* S2Se3Te3Ti4 in P3m1, trigonal: r2SCAN+D3(BJ) volume 23 A^3/atom
* Ag3Cu3Sn2 in Pmm2, orthorhombic, +2% biaxial strain in the (001) plane: PBEsol volume 16 A^3/atom
* HfSiV2 in Fm-3m, cubic: PBEsol (remark: doubtful) volume 14 A^3/atom
* MgO2Zn in Cm, monoclinic: PBEsol volume 12 A^3/atom
* Ni4Mg3Si3 in Pm: LDA volume 14 A^3/atom
* SiSn in Pm-3m, cubic: r2SCAN volume 21 A^3/atom
* Ge9Si7 in Pm, monoclinic: WC volume 22 A^3/atom
* KSbSe2 in P2/c, monoclinic, -1.5% biaxial strain in the (100) plane: PBE volume 34 A^3/atom [measured: unstrained KSbSe2 (P-1): volume = 30.48 Å³/atom (diffraction)]